With r2SCAN+rVV10, we obtain for CrUO6 (C2/m) a calculated minimum direct band gap of 2.23 eV.
With hybrid DFT (HSE06), we obtain for GaBiO₄ (Cmmm) a calculated minimum direct band gap of 0.85 eV.
With hybrid DFT (HSE06), we obtain for CrGaO₄ (Cmcm) a calculated minimum direct band gap of 2.21 eV, a density of 4.59 g/cm³ and an energy relative to the most stable decomposition products of 176 meV atom⁻¹.
Calculations on La2NdCuAl2O9 (P2/c) with hybrid DFT (HSE06) (remark: 4f levels left out) yield a calculated minimum direct band gap of 2.22 eV.
Calculations on TiSe₂S (P2₁/m) with hybrid DFT (HSE06) yield a calculated minimum direct band gap of 0.89 eV and a calculated E_g (with SOC) of 0.86 eV.
Calculations on PtNiBa₂O₆ (P2₁/m) with r2SCAN+U yield a calculated minimum direct band gap of 1.50 eV.
Calculations on Sn₂TeI₂ (P2₁/m) with hybrid DFT (HSE06) yield a calculated minimum direct band gap of 1.52 eV.
Calculations on NiTiP₂O₈ (P2₁/m) with r2SCAN+U yield a calculated minimum direct band gap of 3.11 eV.
With hybrid DFT (HSE06), we obtain for V₅Cr₂Al₅O₁₈ (P3̄) a calculated minimum direct band gap of 2.68 eV, a density of 4.63 g/cm³ and an energy relative to the most stable decomposition products of 24 meV atom⁻¹.
With hybrid DFT (HSE06), we obtain for wurtzite BeSe (P63mc) a calculated minimum direct band gap of 4.98 eV, a calculated E_g (with SOC) of 3.95 eV, a density of 4.28 g/cm³ and an energy relative to the most stable decomposition products of 7 meV atom⁻¹. When BeSe (F-43m) is measured, the band gap is 4.2 eV. When BeSe (sphalerite, F-43m) is measured, the density is 4.315 g/cm³. When BeSe (zincblende, F-43m) is measured, the smallest direct gap is 5.5 eV (direct gap at zone centre).
With DFT (r2SCAN), we obtain for TaIrSi (F-43m) a calculated minimum direct band gap of 1.73 eV.
With hybrid DFT (HSE06), we obtain for Cd₁₀GdNaO₈S₄ (P1) a calculated minimum direct band gap of 1.60 eV.
With hybrid DFT (HSE06), we obtain for ReScMgN₄ (Cmcm) a calculated minimum direct band gap of 2.44 eV and a calculated E_g (with SOC) of 2.29 eV.
With hybrid DFT (HSE06), we obtain for ZnPbO₂ (P3̄m1) a calculated minimum direct band gap of 3.83 eV.
With hybrid DFT (HSE06), we obtain for CuTiS2 (R3m) a calculated minimum direct band gap of 0.79 eV.
With r2SCAN+rVV10, we obtain for TlSe2 (I-42d) a calculated minimum direct band gap of 0.16 eV.
With hybrid DFT (HSE06), we obtain for CsLiO (P21/c) a calculated minimum direct band gap of 3.95 eV.
Calculations on Al₂DyLaO₆ (R32) with hybrid DFT (HSE06) (remark: 4f levels left out) yield a calculated minimum direct band gap of 6.25 eV.
With hybrid DFT (HSE06), we obtain for BaMgSbF (P4/nmm) a calculated minimum direct band gap of 1.75 eV.
Calculations on Ba₃CoC₃N₃ (P6₃/m) with hybrid DFT (HSE06) yield a calculated minimum direct band gap of 1.75 eV.
With DFT (r2SCAN), we obtain for NbAg₃O₄ (C2/c) a calculated minimum direct band gap of 1.45 eV.
Calculations on MoO3 (R3c) with hybrid DFT (HSE06) yield a calculated minimum direct band gap of 3.74 eV. In the lab, MoO3 (orthorhombic alpha-MoO3, Pnma) shows a smallest direct gap of 3.2 eV (nanostructure, diffuse reflectance spectroscopy).
Calculations on Ti4GeO10 (I41/a) with hybrid DFT (HSE06) yield a calculated minimum direct band gap of 4.45 eV.
Calculations on GaAgSi₃H₂Br₃ (P1̄) with hybrid DFT (HSE06) yield a calculated minimum direct band gap of 2.73 eV.